Computed values

MEAM (force field) run on CoMn (P3m1), -2.4% biaxial strain in the (10-10) plane finished: V/N = 11.3 Å³ per atom
optB86b-vdW run on orthorhombic LiCo₂Zr₂ (#71) finished: V/N = 15.4 Å³ per atom
rev-vdW-DF2 run on orthorhombic ReVMo₂S₈ (#44), +2.4% biaxial strain in the (010) plane finished: V/N = 18.2 Å³ per atom
HSE06+D3 run on trigonal InSeI (#156) finished: V/N = 31.8 Å³ per atom [experiment: InSeI (I41/a): volume = 36.45 Å³/atom (diffraction)]
r2SCAN run on CaPdMg6 (P4/mmm) finished: V/N = 25.2 Å³ per atom
HSE06 run on tetragonal PdRu₃Zr₈ (#123) finished: V/N = 19.2 Å³ per atom
r2SCAN run on orthorhombic Al₄CuIrBa₂ (#38), -1.2% biaxial strain in the (100) plane finished: V/N = 23.5 Å³ per atom
rev-vdW-DF2 run on Zr3SnSe6Te2 (P1), at 1 GPa finished: V/N = 26.9 Å³ per atom
GFN1-xTB (tight binding) run on rhombohedral Ti₂Se₃ (#166), -1% uniaxial strain along [11-20] finished: V/N = 19.9 Å³ per atom
r2SCAN+rVV10 run on monoclinic Ga₂PdF₈ (#12), at 1 GPa finished: V/N = 11.3 Å³ per atom
rigid-ion Morse (force field) run on monoclinic Sr₂BaO₃ (#12) finished: V/N = 18.2 Å³ per atom
PBEsol run on tetragonal Cu₅VNb₄ (#123) finished: V/N = 14.0 Å³ per atom
PBEsol run on monoclinic HfGeN₂O (#9) finished: V/N = 17.0 Å³ per atom
rev-vdW-DF2 run on VTi2Pt2S10 (P-3m1) finished: V/N = 18.7 Å³ per atom
PBEsol run on monoclinic ScS₂ (#14) finished: V/N = 16.8 Å³ per atom
HSE12s+SOC run on trigonal Ru₃Ir₃Nb₂ (#164) finished: V/N = 14.3 Å³ per atom